DFT results

1. AgBC4N4 (P-43m): hybrid DFT (HSE06) calculated smallest valence-to-conduction band gap at the same k-point 6.091 eV
2. LiAg$_{2}$SbTe$_{4}$ (I$\bar{4}$2m): hybrid DFT (HSE06) calculated smallest valence-to-conduction band gap at the same k-point 0.800 eV, hole effective mass m$_{h}$* harmonically averaged over directions 0.242 m₀
3. TaLuS$_{4}$ (C2/c): rVV10 calculated smallest valence-to-conduction band gap at the same k-point 0.709 eV
4. wurtzite CdS (P63mc), -1.5% uniaxial strain along [1-100]: mBJ calculated smallest valence-to-conduction band gap at the same k-point 2.650 eV [experiment: unstrained CdS (P63mc): band gap 2.4 eV (bulk)]
5. cubic perovskite MgCsCl$_{3}$ (Pm$\bar{3}$m): DFT (LDA) calculated smallest valence-to-conduction band gap at the same k-point 4.429 eV [experiment: MgCsCl3 (P63/mmc): band gap 8.5 eV]
6. Sc2STeSe (P2/m, monoclinic): MVS calculated smallest valence-to-conduction band gap at the same k-point 0.737 eV
7. AgNaF$_{6}$ (R$\bar{3}$), +1% uniaxial strain along [1-100]: GW (G₀W₀@HSE06) calculated smallest valence-to-conduction band gap at the same k-point 6.098 eV
8. TlKH$_{2}$Cl$_{4}$ (I422): DFT (r2SCAN) calculated smallest valence-to-conduction band gap at the same k-point 4.656 eV
9. villiaumite (NaF), -3% biaxial strain in the (111) plane: DFT (PBEsol) calculated smallest valence-to-conduction band gap at the same k-point 6.390 eV [experiment: unstrained NaF (Fm-3m): band gap 11.5 eV]
10. GeSi$_{2}$ (P$\bar{3}$m1), +0.5% biaxial strain in the (0001) plane: evGW@r²SCAN calculated smallest valence-to-conduction band gap at the same k-point 1.927 eV
11. CuZnAlSe3 (Cm): HISS calculated smallest valence-to-conduction band gap at the same k-point 2.339 eV
12. gamma-Si3N4 (Fd-3m), +5.4% shear strain between [001] and [110]: hybrid DFT (HSE06) calculated smallest valence-to-conduction band gap at the same k-point 4.043 eV [experiment: unstrained Si3N4 (γ, spinel, Fd-3m): band gap 5.05 eV]
13. B$_{3}$Al$_{4}$P$_{3}$As$_{4}$ (R3m): DFT (PBEsol) calculated smallest valence-to-conduction band gap at the same k-point 0.557 eV
14. Al3P2Sb (P3m1), -1.6% uniaxial strain along [11-20]: hybrid DFT (HSE06) calculated smallest valence-to-conduction band gap at the same k-point 1.373 eV
15. InY$_{2}$RbS$_{4}$ (P$\bar{6}$m2): hybrid DFT (HSE06) calculated smallest valence-to-conduction band gap at the same k-point 3.078 eV
16. VAu$_{3}$Te$_{4}$ (P$\bar{4}$3m): HISS calculated smallest valence-to-conduction band gap at the same k-point 1.258 eV, hole effective mass m$_{h}$* harmonically averaged over directions 0.297 m₀, G$_{Hill}$ 14.66 GPa, modulus of elasticity (Hill average) 37.68 GPa, single-crystal elastic constant C11 49.21 GPa, single-crystal elastic constant C12 19.25 GPa